Computed values

| Formula | Symmetry | Case | Method | Remark | Result | measured |
|---|---|---|---|---|---|---|
| Zr2Te3Br | No. 156 | - | PET-MAD, harmonic (on a structure that the potential relaxed and DFT didn't) | - | frequency of the softest zone-centre optic mode with a machine-learning interatomic potential (negative when imaginary) 17 cm^-1; highest Γ-point phonon frequency without LO-TO splitting (machine-learning potential) 241 cm^-1; phonon ω_min over cell-doubling q (ML potential, < 0 if imaginary) -47 cm^-1; MLIP minimum phonon frequency ω_min (negative if imaginary, otherwise 0) -47 cm^-1; highest phonon frequency from a machine-learned interatomic potential 241 cm^-1 | - |
| In6Te2Se7 | No. 157 | - | PBE | or more | hole effective mass in the heaviest direction 50 m₀ | - |
| TiTa2 | No. 139 | - | PBE | - | E_form 0.07 eV atom⁻¹ | - |
| RaMg | No. 221 | - | PBEsol | - | volume 42.6 Å^3/atom | - |
| cristobalite-type BPO4 | I-4 | gap: G0W0 | the Bethe-Salpeter equation (on r2SCAN's bands) | - | lowest singlet exciton binding energy from the Bethe–Salpeter equation 1.356 eV; splitting between the lowest singlet and the lowest bright exciton 627 meV; total oscillator strength density of the lowest-lying bright exciton 0.13 per nm³; f_osc (first bright exciton, optimal polarization) 0.4 per nm³; energy of the lowest singlet exciton relative to the lowest triplet 421.2 meV | - |
| Ir2ZrSi | No. 194 | element: Zr | r2SCAN | - | average Zr 3d5/2 screening shift 0.28 eV | - |
| Na3AsS3 | No. 198 | - | r2SCAN+rVV10 | - | magnetic moment per atom 0.00 μB per atom | - |
| KBiTe2 | No. 141 | - | rev-vdW-DF2 | - | calculated band-gap energy 0.32 eV | - |
| LiCoP2Se6 | R3 | - | r2SCAN+rVV10 | - | calculated band-gap energy 1.21 eV | - |
| PbBi2Se4 | R-3m | - | r2SCAN+rVV10 | - | magnetic moment per atom 0.00 μB per atom | - |
| Na4Ga7N6 | No. 156 | - | r2SCAN | - | E_form -0.39 eV atom⁻¹ | - |
| MgNiO3 | No. 148 | - | r2SCAN | - | volume 9.3 Å^3/atom | - |
| half-Heusler ZrIrAs | - | - | r2SCAN+rVV10 | - | E_form -1.04 eV atom⁻¹ | - |
| ScGa2Al3 | No. 123 | - | PBEsol | - | E_form -0.33 eV atom⁻¹ | - |
| AuSiAs | Pca21 | - | r2SCAN | - | calculated band-gap energy 0.22 eV | - |
| HfNiSi | No. 62 | - | r2SCAN | - | E_form -0.91 eV atom⁻¹ | - |
| GaGeSe | No. 186 | - | r2SCAN+rVV10 | - | magnetic moment per atom 0.00 μB per atom | - |
| Ba5Ga5Bi | No. 187 | - | r2SCAN | - | E_form -0.67 eV atom⁻¹ | - |
| ZrCl2 | No. 12 | temperature: 600, bands: hse06, doping: 20 | Boltzmann transport at a constant relaxation time (r2SCAN's bands fitted to HSE06's, with spin-orbit coupling) | - | CRTA Seebeck coefficient α at an n-type carrier density of 10²⁰ cm⁻³ and 600 K -342 μV/K; transport effective mass of electrons for n = 10²⁰ cm⁻³ at 600 K 0.74 m₀; N_v*K* for electrons (n = 10²⁰ cm⁻³, T = 600 K) 9.4; peak thermoelectric power factor (PF) for electrons at 600 K with a constant relaxation time of 10 fs 80.8 μW/(cm K²); best-axis power factor S²σ at optimal electron doping at 600 K for a relaxation time of 10 fs 242.5 μW/(cm K²); peak σS² along the most favorable axis relative to σS² along the least favorable axis at equal n-type doping (600 K) 973.7 | - |
| LiBiSn2Te4 | No. 12 | - | r2SCAN+rVV10 | - | volume 30.6 Å^3/atom | - |
| Li2CdGe3 | No. 122 | - | r2SCAN | - | localised surface plasmon Q factor (−ε_1/ε_2) for 300 nm light 0.32; power reflection coefficient at 300 nm 57 %; T_vis (daylight, 10 nm thick film) 26 %; reflectivity difference ΔR between polarisations at λ = 300 nm 6 points | - |
| KZrSe2 | P63/mmc | - | r2SCAN+rVV10 | - | volume 25.0 Å^3/atom | - |
| InGa2Se3 | No. 1 | - | r2SCAN+rVV10 | - | effective mass of electrons 0.14 m₀ | - |
| NaAuBi | No. 216 | - | r2SCAN | - | calculated band-gap energy 0.00 eV | - |
| BiTaO4 | C2/c | - | r2SCAN+rVV10 | - | volume 13.0 Å^3/atom | BiTaO4 (Pnna): volume 13.72 Å³/atom (diffraction) |
| Rb2KSiS3Cl | No. 8 | - | LDA | - | E_form -1.32 eV atom⁻¹ | - |
| PbPo | No. 225 | - | r2SCAN+rVV10 | - | minimum optical phonon frequency at q = 0 19 cm^-1; highest zone-centre phonon wavenumber with the longitudinal-optical (LO) correction 93 cm^-1 | - |
| Hg3In2Se6 | R3 | - | HSE06 | - | calculated band-gap energy 0.95 eV | - |
| Zr2Ir | No. 140 | wavelength: 633, thickness: 10 | r2SCAN, for the best-conducting or the mean polarisation | above a zero of ε1 at 2.65 eV that is too damped to count | energy of the lowest-lying plasmon mode for the most conducting or the mean polarization 16.04 eV | - |
| Cs2PdI6 | Fm-3m | - | r2SCAN+rVV10 | - | crystallographic density D_x 5.24 g cm⁻³; energy relative to competing phases -29 meV/atom; cohesion energy 2.58 eV atom⁻¹ | - |
| TiP-type ZrAs | No. 194 | - | r2SCAN+rVV10 | - | width of the photon-energy interval showing hyperbolic behaviour 0.00 eV; chroma in the L*a*b* color space 10; CIE 1976 lightness (L*) 74; a* 4; b* component in CIE L*a*b* color space 9; minimum plasma energy over polarizations 2.35 eV | - |
| Sm3SbO7 | No. 63 | - | r2SCAN | - | E_form -3.17 eV atom⁻¹ | - |